Ni-Al compound Ni4Al5 [P-1, #2]
functional: BEEF-vdW
atomic volume: 12.8 Å³ per atom

Cu3VS3Te [R3m]
functional: r2SCAN
atomic volume: 21.0 Å³ per atom

manganese nickel antimonide (MnNiSb2) [P-3m1, #164]
functional: HSE12
remark: not the ground state
atomic volume: 20.7 Å³ per atom

CaO [Pm-3m]
functional: rigid-ion Morse (force field)
atomic volume: 12.0 Å³ per atom
lab value: CaO (Fm-3m): volume = 13.91 Å³/atom (diffraction)

CH3N3O2S [P-1, #2]
functional: rVV10
atomic volume: 11.2 Å³ per atom
lab value: volume = 11.45 Å³/atom (120 K, diffraction)

Pd-Au compound Pd5Au [Cmmm, #65]
functional: MACE-MPA-0 (machine-learned potential)
atomic volume: 16.0 Å³ per atom

Pt [Fm-3m]
functional: vdW-DF-cx
atomic volume: 15.2 Å³ per atom
lab value: volume = 15.09 Å³/atom (diffraction)

V5Ge3 [P63/mcm], -3% biaxial strain in the (0001) plane
functional: r2SCAN
atomic volume: 13.4 Å³ per atom
lab value: unstrained V5Ge3 (P63/mcm): volume = 14.23 Å³/atom (diffraction)

titanium iridium silicide (TiIrSi) [Pnma, #62]
functional: HSE12s
atomic volume: 14.2 Å³ per atom

TaW3S8 [P-6m2]
functional: GFN1-xTB (tight binding)
remark: doubtful: it relaxed to a cell whose proportions differ from the given one's by over 8%
atomic volume: 17.0 Å³ per atom

K2MgCl2I2 [I4/mmm, #139], at 2 GPa
functional: optB88-vdW
atomic volume: 29.2 Å³ per atom

Ge2Te3 [Pnma, #62]
functional: rev-vdW-DF2
atomic volume: 30.5 Å³ per atom